According to DFT (r2SCAN), In₄Ga₂Sb₃As₃ (Pmn2₁, no. 31) ((2+2) SL) has a heat of formation of -0.28 eV/atom.

At the optB88-vdW level, Zn4Se2TeS (Pm) (2 + 2 superlattice) shows a heat of formation of -0.61 eV/atom.

At the MACE-MPA-0 (machine-learned potential) level, MnP-type PtGe (Pnma) shows a heat of formation of -0.49 eV/atom. Experimentally, it has a formation enthalpy of -90.79 kJ/mol (direct synthesis calorimetry).

According to rVV10, Ge₂STe (Pmc2₁, no. 26) has a heat of formation of -0.21 eV/atom.

According to DFT (PBEsol), ZrTaN₂ (C2/m, no. 12) has a heat of formation of -1.59 eV/atom.

At the DFT-LDA level, TiMoSSe₂Te (Pm, no. 6) ((1+1) SL) (remark: doubtful: it includes the strain energy of another functional's geometry) shows a heat of formation of -0.82 eV/atom.

At the PET-OMat-S (machine-learned potential) level, SnMoNi₆ (Pmm2, no. 25) ((1+1) SL) shows a heat of formation of -0.11 eV/atom.

At the r2SCAN+rVV10 level, HfZrCN (C2/m, no. 12) ((1+1) SL) (remark: doubtful: it includes the strain energy of another functional's geometry) shows a heat of formation of -1.62 eV/atom.

At the DFT (PBE) level, SrPd₂AsSb (I4mm, no. 107) shows a heat of formation of -0.75 eV/atom.

According to AM05, ZrSnS3Te (P21) (4 + 4 superlattice) (remark: doubtful: it includes the strain energy of another functional's geometry) has a heat of formation of -0.59 eV/atom.

According to TPSS, Sb3AlAs2P2 (Pmm2) (1 + 1 superlattice) (remark: doubtful: it includes the strain energy of another functional's geometry) has a heat of formation of -0.01 eV/atom.

At the DFT (PBE) level, HfTiGe₂Si₂ (P2, no. 3) ((2+2) SL) shows a heat of formation of -0.45 eV/atom.

At the MACE-MPA-0 (machine-learned potential) level, Ga₂NAs (P3m1, no. 156) shows a heat of formation of -0.13 eV/atom.

At the DFT (PBEsol) level, chalcopyrite AgAlSe2 (I-42d) shows a heat of formation of -0.57 eV/atom.

According to PET-MAD-S 1.6 (machine-learned potential), Ga₂Al₂AsP₂Sb (Pm, no. 6) has a heat of formation of -0.44 eV/atom.

At the PET-MAD-S 1.6 (machine-learned potential) level, WSiC₂ (P6₃mc, no. 186) shows a heat of formation of 0.23 eV/atom.

At the MACE-MPA-0 (machine-learned potential) level, MgZnCd₂O₄ (Pm, no. 6) ((2+2) SL) shows a heat of formation of -1.63 eV/atom.

At the DFT (PBEsol) level, A15 Mo₃Si (remark: doubtful: it includes the strain energy of another functional's geometry) shows a heat of formation of -0.37 eV/atom. Experimentally, it has a formation enthalpy of -27.82 kcal/mol (298 K).

At the PET-OMat-S (machine-learned potential) level, CoPtGeSi (P4mm, no. 99) shows a heat of formation of -0.33 eV/atom.

At the DFT-LDA level, MnFeCo (I4mm, no. 107) (remark: doubtful: it includes the strain energy of another functional's geometry) shows a heat of formation of 0.14 eV/atom.

According to DFT (PBE), a sheet of GeBrI (remark: doubtful: it includes the strain energy of another functional's geometry) has a heat of formation of -0.58 eV/atom.

According to DFT-LDA, inverse perovskite Ti₃InC (remark: doubtful: it includes the strain energy of another functional's geometry) has a heat of formation of -0.65 eV/atom.

According to PET-OMAD-S (machine-learned potential), Cd₂ZnS₃ (P3m1, no. 156) has a heat of formation of -0.67 eV/atom.

According to MACE-MPA-0 (machine-learned potential), chalcopyrite AgInTe₂ has a heat of formation of -0.32 eV/atom. As measured, it has a formation enthalpy of -123 kJ/mol.

According to PBE+D3(BJ), a nanosheet of Ce₂TeI₂ has a heat of formation of -1.40 eV/atom.

According to DFT (r2SCAN), Th₂SiGeTe₂ (P4/nmm, no. 129) ((2+2) SL) has a heat of formation of -1.08 eV/atom.

According to PET-MAD-S 1.6 (machine-learned potential), Cs₂Cd₂Br₃Cl₃ (R3̄m, no. 166) ((2+2) SL) has a heat of formation of -1.69 eV/atom.

According to SevenNet-l3i5 (machine-learned potential), CdZnO₂ (P4̄m2, no. 115) has a heat of formation of -1.19 eV/atom.

At the PET-OMat-S (machine-learned potential) level, Ni₂SeS (P6̄m2, no. 187) ((3+3) SL) shows a heat of formation of -0.24 eV/atom.

According to SCAN, wurtzite InSb (P63mc) (remark: doubtful: it includes the strain energy of another functional's geometry) has a heat of formation of -0.17 eV/atom. As measured, InSb (F-43m) has a formation enthalpy of -31.13 kJ/mol (298 K).

At the PBEsol+SOC level, PbSiCSn (Pmn2₁, no. 31) (remark: doubtful: it includes the strain energy of another functional's geometry) shows a heat of formation of 0.24 eV/atom.

At the DFT (PBEsol) level, HfTiSiGe (Pm) (remark: doubtful: it includes the strain energy of another functional's geometry) shows a heat of formation of -0.78 eV/atom.